DFT results

Task: estimate the PBEsol result for caesium silver antimony chloride double perovskite (+5.4% shear strain between [110] and [001]).
Answer: static dielectric constant 13.1

Q: What does RPBE give for tetragonal MoW2GeSi5 (space group I4mm, #107)?
A: The calculated band gap is 0.00 eV.

Q: What does r2SCAN give for cubic WNb (space group Pm-3m, #221)?
A: The volume is 16.8 Å³ per atom.

Q: What does PBEsol give for β-chromic phosphate (space group Cmcm, #63) (+3% biaxial strain in the (001) plane) (remark: not the ground state)?
A: The magnetic moment is 0.50 μB per atom.

Task: estimate the r2SCAN result for MgHgTe2 (space group P4/mmm).
Answer: lattice constant a 4.263 Å, lattice constant c 6.056 Å, density 7.244 g/cm³ and mean distance to the nearest neighbour 3.014 Å

Task: estimate the PBE result for GaAlN2 (space group P3m1) (P3m1 order with 50% unlike pairs).
Answer: energy relative to the P3m1 order with 17% unlike pairs 1.641 meV/atom

Q: What does SevenNet-l3i5 (machine-learned potential) give for orthorhombic Al2ScLaO6 (space group Imm2, #44)?
A: The volume is 10.5 Å³ per atom.

Task: estimate the PBEsol result for tetragonal Ag (elemental silver) (space group I4/mmm, #139).
Answer: density of states within about 0.2 eV of the Fermi level 0.272 states/eV per atom and mean Fermi velocity 13.98 10⁵ m/s

When unstrained MoS2 (R3m) is measured, the volume is 17.68 Å³/atom (diffraction).
Q: What does GFN1-xTB (tight binding) give for 3R-MoS2 (space group R3m) (+2% uniaxial strain along [0001]) (remark: doubtful: it relaxed to a cell whose proportions differ from the given one's by over 8%)?
A: The volume is 18.1 Å³ per atom.

Q: What does PBE give for cubic Fe24Ti4Hf (space group I-43m, #217)?
A: The magnetic moment is 1.55 μB per atom.

Task: estimate the LDA result for tetragonal SnSi2Ge3 (space group I-4m2, #119) (+1% biaxial strain in the (001) plane).
Answer: volume 22.9 Å³ per atom

When AlN (F-43m) is measured, the highest zone-centre phonon is 646 cm⁻¹ (film, infrared spectroscopic ellipsometry).
Q: What does PET-MAD-S 1.6 (machine-learned potential) give for hexagonal AlN (aluminium nitride) (space group P63/mmc, #194) (+1.5% uniaxial strain along [11-20], other dimensions held) (remark: without LO-TO splitting)?
A: The highest zone-center phonon is 780 cm⁻¹.

Task: estimate the MACE-MPA-0 (machine-learned potential) result for trigonal GaSc2Y3N6 (space group P3m1, #156) (+1.6% biaxial strain in the (11-20) plane).
Answer: volume 13.1 Å³ per atom

Q: What does PBEsol give for Sn2Ge3Si3 (space group P3m1) (at 4 GPa)?
A: The lattice constant a is 4.012 Å, the lattice constant c is 13.26 Å, the density is 4.847 g/cm³, the mean distance to the nearest neighbour is 2.437 Å, the shortest distance from Si to its first shell of neighbours is 2.372 Å and the longest distance from Si to its first shell of neighbours is 2.561 Å.

Q: What does HSE06 give for Mg3FeF8 (space group Cmmm)?
A: The magnetic moment is 0.33 μB per atom.

Task: estimate the PBEsol result for cubic TaFeLaNaO6 (space group F-43m, #216) (remark: doubtful).
Answer: lattice constant a 7.840 Å, mean distance to the nearest neighbour 2.120 Å, shortest distance from Na to its first shell of neighbours 2.772 Å and longest distance from Na to its first shell of neighbours 2.772 Å